Computed values

crystal  symmetry  system  functional  remark  result  expt.
β-Ga2O3  C2/m  (100) surface, 6.0 Å film  PBE+D3  doubtful: it includes the strain energy of another functional's geometry  E_surf 0.65 J m⁻²  -
(100) t-HfO2 surface  -  7.2 Å thick layer  DFT-PBE  -  electron affinity χ 2.03 eV  HfO2 (phase not stated): electron affinity = 2.5 eV
(11-20) Li4AuCuSb2 surface  R3m  4.5 Å thick layer  DFT-PBEsol  -  E_vac − E_VBM 3.09 eV  -
ordered Cd0.5Hg0.5Te  P3m1  -  PBEsol+D3(BJ)  -  theoretical energy band gap 0.00 eV  -
(100) Ga5NP3As surface  Imm2  7.5 Å thick layer  DFT (LDA)  -  electron affinity χ 4.73 eV  -
(11-20) ordered CdS0.8Se0.2 surface  R3m  8.3 Å thick layer  PET-OMAD-S (machine-learned potential)  -  E_surf 0.39 J m⁻²  -
(100) Mn2Sb surface  P4/nmm  3.9 Å thick layer  RPBE  not the ground state  E_vac − EF 3.88 eV  -
CoAg  R-3m  (11-20) surface, 5.4 Å film  DFT-PBE  -  density of states within about 0.2 eV of the Fermi energy 1.249 states/eV per atom; spin polarization near the Fermi level -72.09 %; highest spin magnetic moment among all atomic sites 1.891 Bohr magnetons  -
ordered Mg0.5Cd0.5S  P3m1  neutral vacant Mg site (Va(Mg)), 36 atoms per supercell, pure elements as reference  PET-OMat-S (machine-learned potential)  -  formation enthalpy 5.61 eV  -
CoPdTe4  P2/m  -  DFT (LDA)  -  density of states within about 0.4 eV of the Fermi energy 0.448 states/eV per atom  -
Y2TaNbO8  P2  neutral vacant Y site (Va(Y)) (site 1 of 2), 24 atoms per supercell, pure elements as reference  DFT-PBEsol  -  formation enthalpy 14.90 eV  -
pyrite-type PtBi2  -  -  RPBE  -  density of states within about 0.4 eV of the Fermi energy 0.356 states/eV per atom  -
(110) Ta2NbC3 surface  I4/mmm  4.5 Å thick layer  PET-OMat-S (machine-learned potential)  -  E_surf 1.41 J m⁻²  -
Be2Cd2HgTe5  R3m  -  DFT-r2SCAN  -  theoretical minimum direct energy gap 1.066 eV  -
In4As3P  P-43m  -  GFN1-xTB (tight binding)  -  polycrystalline transverse sound velocity 1.672 km s⁻¹; Debye temperature from elastic constants 185.7 K  -
TiWO4  Pc  -  DFT-PBE  doubtful: it includes the strain energy of another functional's geometry  ΔEf -2.30 eV atom⁻¹  -
WS2  P63/mmc  sheet, 3 layers  PBE+D3(BJ)  -  E_vac − E_VBM 5.12 eV  WS2 (R3m): ionisation energy = 5.74 eV (film, 1 layer)
Sb2SSeTe  R3m  neutral interstitial S (S(i)), 35 atoms/cell  PBE+D3(BJ)  -  theoretical widest gap in the density of states around EF 0.239 eV; theoretical highest occupied to lowest unoccupied eigenvalue gap 0.239 eV  -
(11-20) wurtzite AlP surface  P6_3mc  7.7 Å thick layer  DFT-PBEsol  -  E_vac − E_VBM 5.89 eV  -
Hf2SnSiO8  I-4m2  neutral Hf-on-Sn antisite, 48-atom cell, from the pure elements  PET-OMat-S (machine-learned potential)  -  formation enthalpy -5.46 eV  -
NbSnSeS3  Pm  sheet, 1 layer  rVV10  -  E_vac − EF 5.59 eV  -
LaCuOSe  P4/nmm  -  DFT-PBEsol  -  unit cell dimension a 4.017 angstrom; unit cell dimension c 8.641 angstrom  a = 4.067, c = 8.797 Å (powder, X-ray diffraction)
Na2TaNbO6  P4/m  -  optB88-vdW  doubtful: it includes the strain energy of another functional's geometry  ΔEf -2.81 eV atom⁻¹  -
Al2SbBi  P-4m2  neutral Al-on-Bi antisite, 32-atom cell  DFT (LDA)  -  mean radial displacement of the defect's first coordination shell (positive outward) -0.152 angstrom; maximum host-atom displacement Δr_max 0.163 angstrom  -
(110) CuTlSe2 surface  I-42d  6.2 Å thick layer  HSEsol  -  theoretical energy band gap 0.89 eV  -
Ti2Zn5Rh  I4/mmm  -  PET-OMAD-S (machine-learned potential)  -  ΔEf -0.27 eV atom⁻¹  -
TiW5  Cmmm  (010) surface, 13.5 Å film  DFT-PBE  -  theoretical energy band gap 0.00 eV  -
NiAl3  P21/m  (010) surface, 4.3 Å film  DFT-PBE  -  E_vac − EF 4.14 eV  -
molysite (FeCl3)  R-3  sheet, 2 layers  DFT (LDA)  not the ground state; doubtful: the gap is so narrow that the bands may be crossed or inverted  theoretical energy band gap 0.09 eV  -
L21 VMn2Al  -  -  SCAN  doubtful  density of states within about 0.4 eV of the Fermi energy 0.441 states/eV per atom; spin polarization near the Fermi level 9.26 %; highest spin magnetic moment among all atomic sites 3.285 Bohr magnetons  ordered moment = 1.5 μB (L21, for Mn, 298 K, neutron powder diffraction)
WMoSe4  P-6m2  neutral Se vacancy (next to 3 Mo), 24-atom cell  HSE06@PBE  -  theoretical widest gap in the density of states around EF 0.734 eV; theoretical highest occupied to lowest unoccupied eigenvalue gap 0.734 eV  Mo0.5W0.5Se2 (monolayer, P63/mmc): optical gap = 1.57 eV (monolayer, 300 K, photoluminescence)
TiMoN  P3m1  -  DFT-r2SCAN  -  density of states within about 0.4 eV of the Fermi energy 0.447 states/eV per atom  -